1. orthorhombic carbon dioxide (space group Pna2_1, orthorhombic): r²SCAN volume 7.5 Å³/atom [experimental value: CO2 (Pa-3): volume = 14.82 Å³/atom (150 K, diffraction)]
2. WSi2 (space group P6422), on the lattice of MnSi2: HSE lowest optical phonon at the zone centre (negative if imaginary) 180.2 cm⁻¹
3. O (space group Cmme): LDA lowest optical phonon at the zone centre (negative if imaginary) 120.2 cm⁻¹
4. tetragonal In4PAsSb2 (space group P-4m2, tetragonal): LDA shear modulus (Hill average) 24.43 GPa, Young's modulus (Hill average) 63.69 GPa, elastic constant C11 91.14 GPa, elastic constant C12 28.60 GPa, elastic constant C13 42.90 GPa, elastic constant C33 75.53 GPa